Computed values

compound; symmetry; case; method; remark; result; experimental value
In5PAs4; R3m; (11-20) facet, 6.4 Å thick film; PBEsol; -; ionisation energy 4.96 eV; -
HfTiO4; P2/c; (001) surface, 7.6 Å film; PBE; doubtful: it includes the strain energy of another functional's geometry; surface energy per unit area 1.05 J/m²; -
Sc2GaAlO6; R3; Sn substitutional on Al, 1 out of 4; PET-OMat-S+D3(BJ) (machine-learned potential); -; ΔE_sub 4.42 eV; -
AuAg6; R-3; (11-20) facet, 11.4 Å thick film; PBEsol; -; surface energy per unit area 1.17 J/m²; -
aluminum antimonide; F-43m; (110) facet, 10.9 Å thick film; RPBE; -; ionisation energy 4.76 eV; ionisation energy 5.22 eV ((110) face)
SnSiO4; P-421m; neutral Sn-on-Si antisite defect, 24-atom cell, μ_i = μ_i(pure element); SevenNet-l3i5 (machine-learned potential); -; defect formation enthalpy ΔH_f 3.36 eV; -
hcp La; P63/mmc; (0001) surface, 11.9 Å film; rev-vdW-DF2; -; WF 3.41 eV; La (α, hexagonal, P63/mmc): work function 3.5 eV
4H-strontium manganite; P63/mmc; -; WC; "not the ground state; doubtful: it includes the strain energy of another functional's geometry"; formation enthalpy -2.37 eV per atom; -